DFT results

Sc3Pd [Immm] by r2SCAN → V/N 21.1 A^3/atom
Ru₂Rh [R32] by vdW-DF-C09 → V/N 13.5 A^3/atom
TiMo₂Si₂C₅ [R3m], -2% biaxial strain in the (0001) plane by HSE06 → V/N 11.3 A^3/atom
Cs₂TiBr₅I [I4mm] by r2SCAN+rVV10 → V/N 34.8 A^3/atom
ScIrGa₂ [Cmcm] by r2SCAN+D3(BJ)-ATM → V/N 16.5 A^3/atom
Rb2Pt [Fm-3m] by LAK → V/N 42.5 A^3/atom
Ga2SbS4 [I4/m] by HSE06 → V/N 24.3 A^3/atom
Mo₂VN₃ [Amm2] by HSE06 → V/N 9.4 A^3/atom
Li₂HfF₆ [P-31m] by r2SCAN → V/N 10.7 A^3/atom [experiment: volume = 11.06 Å³/atom (293 K, diffraction)]
InAl3P2As2 [R3m], at 6 GPa by GFN1-xTB (tight binding) → V/N 21.0 A^3/atom
Heusler TiPd₂In by r2SCAN → V/N 16.4 A^3/atom
PtAu₃ [C2/m], +1.2% biaxial strain in the (001) plane by SG4 → V/N 16.5 A^3/atom